Calculations on hexagonal close-packed Lu with optB88-vdW yield a lattice constant a of 3.473 Å and a unit-cell parameter c of 5.389 Å. In the lab, Lu (P63/mmc) shows a = 3.5, c = 5.55 Å (cph). Calculations on chalcostibite CuSbS2 with DFT (LDA) yield a lattice constant a of 5.960 Å, a b-axis lattice constant of 3.729 Å and a unit-cell parameter c of 14.015 Å. In the lab, it shows a = 6.016, b = 3.797, c = 14.499 Å (diffraction, on the paper's own axes). With revPBE, we obtain for ErSi in Cmcm a lattice constant a of 4.256 Å, a b-axis lattice constant of 10.499 Å and a unit-cell parameter c of 3.823 Å. In the lab, ErSi (Cmcm) shows a = 4.195, b = 10.353, c = 3.779 Å (diffraction, on the paper's own axes). Calculations on perovskite KCuF3 in I4/mcm with HSEsol yield a lattice constant a of 5.827 Å and a unit-cell parameter c of 7.744 Å. In experiments on KCuF3 (I4/mcm), a = 5.855, c = 7.85 Å (tetragonal distorted perovskite, 298 K, larger tetragonal cell, X-ray powder diffraction). Calculations on o-Fe7C3 in Pnma with rev-vdW-DF2 yield a lattice constant a of 4.490 Å, a b-axis lattice constant of 6.810 Å and a unit-cell parameter c of 11.651 Å. Experimentally, it has a = 4.537, b = 6.892, c = 11.913 Å (diffraction, on the paper's own axes). Calculations on CdP4 in P21/c with r2SCAN+D4 yield a lattice constant a of 5.257 Å, a b-axis lattice constant of 5.149 Å, a unit-cell parameter c of 7.629 Å and an interaxial angle β of 99.43 °. In experiments on CdP4 (P21/c), a = 5.27, b = 5.19, c = 7.66 Å (X-ray diffraction, on the paper's own axes). With optB86b-vdW, we obtain for GaYBa2Te5 in Cmc21 a lattice constant a of 4.478 Å, a b-axis lattice constant of 20.118 Å and a unit-cell parameter c of 13.976 Å. In experiments on it, a = 4.441, b = 20.035, c = 14.053 Å (153 K, diffraction, on the paper's own axes). With MS2, we obtain for β-MoMgO4 a lattice constant a of 10.277 Å, a b-axis lattice constant of 9.270 Å, a unit-cell parameter c of 7.034 Å and an interaxial angle β of 107.06 °.